DFT results

Crystal, Symmetry, Case, lab value, Functional, Result
Ga2GeTe, I-42d, at 4 GPa, -, PET-OMat-S (machine-learned potential), lowest optical phonon at the zone centre (negative if imaginary) 42.91 cm⁻¹
Ga2SrSiN4, "I-42m, #121", -, -, PBEsol, lowest optical phonon at the zone centre (negative if imaginary) 180.5 cm⁻¹; mean electronic relative permittivity 6.410; mean lattice thermal conductivity at 300 K 14.45 W/(m K); lattice thermal conductivity across the c axis at 300 K 16.46 W/(m K); lattice thermal conductivity along the c axis at 300 K 10.44 W/(m K); mean lattice thermal conductivity at 300 K with a single isotope of each element 14.63 W/(m K)
ZnBe3Se4, "P-43m, #215", P = 10 GPa, -, PET-OMat-S (machine-learned potential), lowest optical phonon at the zone centre (negative if imaginary) 88.10 cm⁻¹
C15 Rh2La, "Fd-3m, #227", -, -, PBEsol, lowest optical phonon at the zone centre (negative if imaginary) 61.94 cm⁻¹
Ga2PdHf, "P4/mmm, #123", -, -, N12, lowest optical phonon at the zone centre (negative if imaginary) 100.4 cm⁻¹
Zn3AuPd2, "P4/mmm, #123", +1% (001) biaxial strain, -, PET-OMAD-S (machine-learned potential), lowest optical phonon at the zone centre (negative if imaginary) 62.67 cm⁻¹
C54 TiSi2, Fddd, -2.4% uniaxial strain along [100], -, HSE06, lowest optical phonon at the zone centre (negative if imaginary) 198.0 cm⁻¹
Sn2Cd2MgTe5, "I-4m2, #119", -, -, PBEsol, lowest optical phonon at the zone centre (negative if imaginary) -30.66 cm⁻¹
Ca2Cs4Te3S, "Cm, #8", under +1.5% shear between [001] and [010], -, r2SCAN, lowest optical phonon at the zone centre (negative if imaginary) 17.67 cm⁻¹; mean electronic relative permittivity 3.575; long-wavelength refractive index (mean over directions) 1.891
CuPtSr, "P-6m2, #187", -, -, vdW-DF-C09, lowest optical phonon at the zone centre (negative if imaginary) 105.9 cm⁻¹
Sn4Se3Te, R-3m, -, -, r2SCAN, lowest optical phonon at the zone centre (negative if imaginary) -53.66 cm⁻¹
MgCO3, "P321, #150", -1% [0001] uniaxial strain, "MgCO3 (R-3c): thermal conductivity 7.95 W/(m K) (polycrystal, 99% dense, 308 K, measured on a machined disk); unstrained MgCO3 (R-3c): thermal conductivity 7.32 W/(m K) (polycrystal, 99% dense, 308 K, steady state); unstrained MgCO3 (magnesite, R-3c): thermal conductivity 5.83 W/(m K) (polycrystal, 298 K)", PBEsol, lowest optical phonon at the zone centre (negative if imaginary) 127.6 cm⁻¹; mean lattice thermal conductivity at 300 K 9.496 W/(m K); lattice thermal conductivity across the c axis at 300 K 9.956 W/(m K); lattice thermal conductivity along the c axis at 300 K 8.578 W/(m K); mean lattice thermal conductivity at 300 K with a single isotope of each element 9.595 W/(m K)